First-principles data

trigonal Ba₅Ta₄O₁₅ (P3̄m1), biaxially strained by +2% in the (0001) plane / DFT (r2SCAN) (remark: without LO-TO splitting) / top optical phonon: 848 cm⁻¹
La2Pd3 (Immm) / MACE-MPA-0 (machine-learned potential) (remark: without LO-TO splitting) / top optical phonon: 165 cm⁻¹
monoclinic ScAlPAs (Cc) / DFT (PBEsol) (remark: without LO-TO splitting) / top optical phonon: 395 cm⁻¹
tetragonal Al₂SiTe (I4̄2d), strained +2.25% in shear between [001] and [100] / PBE0 (remark: without LO-TO splitting) / top optical phonon: 477 cm⁻¹
In4BSb5 (R3m) / SevenNet-0 (machine-learned potential) (remark: without LO-TO splitting) / top optical phonon: 438 cm⁻¹
γ-titanium aluminide / EAM (force field) (remark: without LO-TO splitting) / top optical phonon: 411 cm⁻¹
sudovikovite (platinum diselenide), uniaxially strained by +1.5% along [112̄0], zero transverse strain / DFT (LDA) (remark: doubtful: it relaxed to a cell whose proportions differ from the given one's by over 8%; without LO-TO splitting) / top optical phonon: 218 cm⁻¹
rhombohedral Ti₃Mo₂ (R3̄m) / DFT (PBEsol) (remark: without LO-TO splitting) / top optical phonon: 252 cm⁻¹
tetragonal TaAu (P4/nmm), uniaxially strained by +2.4% along [100], zero transverse strain / EAM (force field) (remark: without LO-TO splitting) / top optical phonon: 130 cm⁻¹
LiNbO3-type magnesium metatitanate / DFT (r2SCAN) (remark: without LO-TO splitting) / top optical phonon: 797 cm⁻¹ [lab value: MgTiO3 (R-3): highest zone-centre phonon = 714 cm⁻¹ (powder, 293 K, Raman spectroscopy)]
tetragonal W₃V (P4/mmm) / PET-OMAD-S (machine-learned potential) (remark: without LO-TO splitting) / top optical phonon: 279 cm⁻¹
rhombohedral MgZn₄Se₅ (R3m) / DFT (PBEsol) (remark: without LO-TO splitting) / top optical phonon: 322 cm⁻¹
L10 iron platinum (P4/mmm) / DFT (r2SCAN) (remark: without LO-TO splitting) / top optical phonon: 238 cm⁻¹
monoclinic CaSnSi₂O₇ (C2) / DFT (PBEsol) (remark: without LO-TO splitting) / top optical phonon: 1005 cm⁻¹
rhombohedral Na₂InRhCl₆ (R3), in the Na₂LiRhCl₆ lattice / DFT (PBEsol) (remark: without LO-TO splitting) / top optical phonon: 258 cm⁻¹
triclinic CaMg₂Al₂Se₆ (P1) / DFT (r2SCAN) (remark: without LO-TO splitting) / top optical phonon: 383 cm⁻¹
monoclinic CdHg₂TeSSe (P2₁) / DFT (PBEsol) (remark: without LO-TO splitting) / top optical phonon: 265 cm⁻¹
1T-tin(IV) selenide (P3̄m1), strained +3.38% in shear between [112̄0] and [0001] / HSE06+D3 (remark: without LO-TO splitting) / top optical phonon: 259 cm⁻¹
monoclinic Mo₃Cu (P2/m) / DFT (r2SCAN) (remark: without LO-TO splitting) / top optical phonon: 234 cm⁻¹
monoclinic arsenic tritelluride / r2SCAN+D3(BJ) (remark: without LO-TO splitting) / top optical phonon: 204 cm⁻¹ [lab value: highest zone-centre phonon = 200 cm⁻¹ (alpha, monoclinic, powder, 300 K, Raman spectroscopy)]
orthorhombic SrZnO₂ (strontium zinc oxide) (Cmcm) / MACE-MPA-0 (machine-learned potential) (remark: without LO-TO splitting) / top optical phonon: 573 cm⁻¹
beta-Cu2HgI4 (I-42m), +3% uniaxial strain along [001], other dimensions held / hybrid DFT (HSE06) (remark: without LO-TO splitting) / top optical phonon: 123 cm⁻¹
trigonal Cd₂Al₂S₂Se₃ (P3̄m1), in the Mg₂Al₂S₂Se₃ lattice / rVV10 (remark: without LO-TO splitting) / top optical phonon: 558 cm⁻¹
Cd4SSe2Te (P-4m2), at 2 GPa / DFT (PBEsol) (remark: without LO-TO splitting) / top optical phonon: 269 cm⁻¹